DFT results

Experimentally, ThSi (Pnma) has a = 7.88, b = 4.15, c = 5.89 Å (diffraction, on the paper's own axes). When ThSi (space group Pnma) is calculated with hybrid DFT (HSE06), the lattice constant a is 7.861 Å, the lattice constant b is 4.152 Å and the lattice constant c is 5.920 Å.
Measurements on Tl3PS4 (Pnma) find a = 8.733, b = 10.849, c = 8.959 Å (diffraction, on the paper's own axes). We ran PBE+D3 on Tl3PS4 (space group Pnma) (remark: D3 may have made this false) and found that its lattice constant a is 8.950 Å, its lattice constant b is 11.142 Å and its lattice constant c is 9.247 Å.